Calculated properties

Mg2SnGeO6 (space group R3) was studied in GGA-PBEsol (remark: doubtful: it includes the strain energy of another functional's geometry), where its E_form equals -2.19 eV/atom.

Within GGA-PBEsol, Fe5Si3 (space group P63/mcm, hexagonal) (biaxially strained by -3.6% in the (0001) plane) is found to have a perpendicular strain ε⊥ along the (0001) normal of 2.802 %.

Within PET-OMat-S (machine-learned potential), Co3Ni3Sn4S4 (space group Cm, monoclinic) (remark: without LO-TO splitting) is found to have a highest Γ-point phonon frequency of 404 cm⁻¹.

Within GGA-PBEsol, Sr2InVO6 (space group Fm-3m) (on the lattice of Sr2InTaO6) is found to have a conduction-band effective mass of 2.14 m_0.

Within GGA-PBEsol, CdZnSn4O10 (space group Amm2, orthorhombic) (biaxially strained by +2% in the (010) plane) is found to have an energy relative to the unstrained structure of 7.216 meV per atom and a mean biaxial stress (tension positive) of 4.398 GPa.

Fe2CoMn (space group P4/mmm, tetragonal) was studied in LDA (remark: doubtful: it includes the strain energy of another functional's geometry), where its E_form equals -0.03 eV/atom.

Co7Ge2Si2 (space group P3m1, trigonal) (biaxially strained by +1% in the (10-10) plane) was studied in LDA, where its net magnetic moment μ equals 0.09 Bohr magnetons per atom.

Within GGA-PBEsol, an isolated sheet of hafnium diselenide (HfSe2) (+2% in-plane biaxial strain) is found to have a calculated lowest direct bandgap of 1.470 eV.

Within GFN1-xTB (tight binding), platinum (Pt) (space group Im-3m, cubic) is found to have a mean atomic volume of 17.2 Å^3/atom. In experiments on Pt (Fm-3m), the volume is 15.08 Å³/atom (diffraction).

Within HSE06@PBE, Ga2Al2P3As (space group Amm2) is found to have a calculated band gap of 2.00 eV.

Within HSE06@PBE, thortveitite-type indium germanate (+0.5% uniaxial deformation along [001]) is found to have a calculated band gap of 3.76 eV. In the lab, unstrained In2Ge2O7 (C2/m) shows a band gap of 4.43 eV.

Within GGA-PBE, HfZrSi2O8 (space group I-4m2, tetragonal) is found to have an E_form of -3.13 eV/atom.

Ti5Cr2N7 (space group C2/m, monoclinic) (C2/m site ordering, fraction of unlike pairs = 38%) was studied in r²SCAN (remark: doubtful: it includes the strain energy of another functional's geometry), where its E_form equals -1.59 eV/atom.

Ta6V3Fe3C2 (space group Imm2, orthorhombic) was studied in GGA-PBE, where its cell length a equals 8.135 angstrom, its lattice parameter b equals 8.190 angstrom and its cell length c equals 11.54 angstrom.

SnO2 (space group P63mc) (+1.5% biaxial strain in the (0001) plane) was studied in CHGNet 0.3.0+D3(BJ) (machine-learned potential), where its mean atomic volume equals 13.3 Å^3/atom. Experimentally, unstrained SnO2 (P42/mnm) has a volume of 11.91 Å³/atom (diffraction).

Sn2Ge2SeSTe2 (space group Pm, monoclinic) (biaxially strained by +3% in the (001) plane) was studied in GW (G0W0@PBEsol) (remark: doubtful: the step to a band edge, which was taken from another method's bands, may not hold here), where its calculated lowest direct bandgap equals 0.491 eV.